DFT results

Task: estimate the DFT (PBEsol) result for Rb2 S4 Sr1 Zn2 (space group C2/m) (on the lattice of Rb2CaZn2S4).
Answer: mean NN distance 2.575 Å and ⟨d⟩ from the Sr site to its 10 NNs 3.081 Å

Q: What does DFT (r2SCAN) give for a sheet of HfTaS2Se2?
A: The calculated electronic band gap is 0.0 eV.

Q: What does hybrid DFT (HSE06) give for ordered Mg<sub>0.5</sub>Cd<sub>0.25</sub>Zn<sub>0.25</sub>S (space group Cm) (Cm order)?
A: The calculated electronic band gap is 3.2 eV.

Task: estimate the MACE-MPA-0 (machine-learned potential) result for MoMnCo6 (space group P-6m2).
Answer: heat of formation 0.0 eV per atom

Q: What does HSE06+D3 give for C1 S14 (space group R-3m) (at 1.5 GPa)?
A: The V/N is 24 Å^3/atom.
When C1 S14 (R-3m) at ambient pressure is measured, the volume is 25.30 Å³/atom (diffraction).

Task: estimate the DFT-LDA result for Ag1 Cu2 Ni1 (space group P2/m) (-1% biaxial strain in the (100) plane).
Answer: V/N 12 Å^3/atom

Task: estimate the PET-OMat-S (machine-learned potential) result for Os1 Pt3 Si4 Y2 (space group P-4m2) (+1.2% biaxial strain in the (001) plane).
Answer: strain energy 3.144 meV per atom and mean in-plane stress (negative in compression) 2.455 GPa

Q: What does DFT (PBEsol) give for Ir1 Li1 Si1 Ti1 (space group F-43m) (remark: without LO-TO splitting)?
A: The highest phonon wavenumber at q = 0 (without LO–TO splitting) is 464 cm-1.

Q: What does SevenNet-l3i5 (machine-learned potential) give for PuSe (space group Pm-3m)?
A: The isotropic shear modulus μ (Hill approximation) is 39.81 GPa, the modulus of elasticity (Hill average) is 97.56 GPa, the C11 is 147.9 GPa, the C12 is 14.84 GPa, the C44 is 27.85 GPa and the Voigt-Reuss-Hill Poisson ratio ν<sub>VRH</sub> is 0.225.

Q: What does optPBE-vdW give for ordered In<sub>0.25</sub>Al<sub>0.75</sub>P<sub>0.5</sub>Sb<sub>0.25</sub>As<sub>0.25</sub> (space group Cm) (-2% biaxial strain in the (100) plane)?
A: The hole conductivity effective mass (directional harmonic mean) is 0.247 m_e.

Q: What does SevenNet-l3i5 (machine-learned potential) give for Ga1 Mn6 Si5 Zr1 (space group P-6m2)?
A: The V/N is 13 Å^3/atom.

Task: estimate the v2-sregTM result for Al2 Ni1 Ru1 (space group P4/mmm) (+3% biaxial strain in the (100) plane).
Answer: calculated electronic band gap 0.0 eV

Q: What does PET-OMAD-S (machine-learned potential) give for Ir1 Li1 Sn1 Zr1 (space group F-43m)?
A: The V/N is 17 Å^3/atom.

Task: estimate the r²SCAN+D3(BJ) result for C<sub>18</sub>H<sub>10</sub>Cl<sub>2</sub>O<sub>2</sub>S<sub>2</sub> (space group P-1) (+1.5% uniaxial strain along [100], other dimensions held) (remark: doubtful).
Answer: hole conductivity effective mass (directional harmonic mean) 5.230 m_e

Task: estimate the HISS+SOC result for Ca2 Ga1 Pt2 Sn3 (space group Cm).
Answer: calculated electronic band gap 0.0 eV

Q: What does MGGAC give for O8 Ta2 Ti1 Y1 (space group I-4)?
A: The magnetic moment is 0.1 μ_B/atom.

Q: What does DFT (PBEsol) give for Co1 Fe2 Ni1 (space group P-6m2)?
A: The heat of formation is 0.1 eV per atom.

Q: What does r²SCAN+SOC give for Zr2TiGe6 (space group C222)?
A: The V/N is 17 Å^3/atom.

Q: What does DFT (PBEsol) give for Fe1 Mn5 Ni6 (space group C2/m) (remark: doubtful)?
A: The density of electronic states g(E) within roughly 0.4 eV on either side of the Fermi level is 1.387 states/eV per atom, the spin polarization near E<sub>F</sub> is 4.30 % and the largest on-site spin moment is 2.320 μB.

Q: What does hybrid DFT (HSE06) give for Ga2 N3 P3 Sb4 (space group P3m1)?
A: The heat of formation is 0.3 eV per atom.

Task: estimate the DFT (r2SCAN) result for sodium disulfide (NaS) (space group Cmce) (+0.75% shear strain between [100] and [010]) (remark: doubtful: it relaxed to a cell whose proportions differ from the given one's by over 8%).
Answer: hole conductivity effective mass (directional harmonic mean) 1.762 m_e, strain energy 0.111 meV per atom and shearing stress (τ) 0.229 GPa

Q: What does mBEEF give for Fe10 Ga5 Si1 (space group Immm)?
A: The density of electronic states g(E) within roughly 0.4 eV on either side of the Fermi level is 0.636 states/eV per atom, the spin polarization near E<sub>F</sub> is -39.72 % and the largest on-site spin moment is 2.683 μB.

Task: estimate the r²SCAN+D3(BJ) result for C<sub>3</sub>H<sub>12</sub>GaN (space group R3m) (at 4 GPa) (remark: doubtful).
Answer: hole conductivity effective mass (directional harmonic mean) 1.350 m_e

Q: What does hybrid DFT (HSE06) give for B1 In3 N2 P2 (space group P3m1)?
A: The density of electronic states g(E) within roughly 0.2 eV on either side of the Fermi level is 0.053 states/eV per atom.